First-principles data

[SevenNet-0 (machine-learned potential)] tetragonal Ru2Ge3 (ruthenium germanide) (P-4c2), -0.75% biaxial strain in the (001) plane: average volume per atom = 15.7 A^3/atom; vs observed: unstrained Ru2Ge3 (P-4c2): volume = 14.76 Å³/atom (diffraction)
[GGA-PBEsol] monoclinic GaAlO3, +0.8% uniaxial strain along [100]: unit-cell edge length a = 12.20 Å, b-axis length = 2.990 Å, c lattice constant = 5.700 Å, calculated density = 4.753 g/cm3, ⟨dNN⟩ = 1.807 Å, shortest O–X distance (X in the first shell) = 1.765 Å
[LDA] chalcopyrite zinc silicon arsenide (I-42d): average volume per atom = 20.9 A^3/atom
[GGA-PBE] hexagonal KZnP (potassium zinc phosphide) (P63/mmc), +2% biaxial strain in the (0001) plane: computed direct gap Eg,dir = 0.795 eV
[r²SCAN+D3(BJ)] monoclinic InPS2Te2 (C2), -1% biaxial strain in the (001) plane: CBM effective mass = 0.42 m_0
[rigid-ion Morse (force field)] tetragonal BaSrTiSnO6 (P4/nmm): bulk modulus K = 160 GPa
[GGA-PBE] WMo2 (Fmmm): average volume per atom = 15.9 A^3/atom
[PET-OMat-S (machine-learned potential)] C15 LaIr2: average volume per atom = 19.3 A^3/atom; vs observed: volume = 18.92 Å³/atom (diffraction)
[GGA-PBE] AuInO3 (C2/c), -1% biaxial strain in the (010) plane: unit-cell edge length a = 4.063 Å, b-axis length = 10.97 Å, c lattice constant = 6.613 Å, calculated density = 8.503 g/cm3, shortest In–X distance (X in the first shell) = 2.167 Å, maximum distance from In to its first-shell neighbors = 2.376 Å
[PET-OMAD-S (machine-learned potential)] hexagonal Zr4AlN3 (zirconium aluminum nitride) (P63/mmc), at 2.5 GPa: average volume per atom = 13.7 A^3/atom
[PET-MAD-S 1.6 (machine-learned potential)] SnZrS2Te2, sheet, -0.75% biaxial strain in its plane: elastic strain energy = 1.049 meV/atom, average in-plane stress σ2D (+ tensile, − compressive) = -0.522 N/m
[MACE-MPA-0 (machine-learned potential)] tetragonal bismuth oxytelluride (I4/mmm): average volume per atom = 20.6 A^3/atom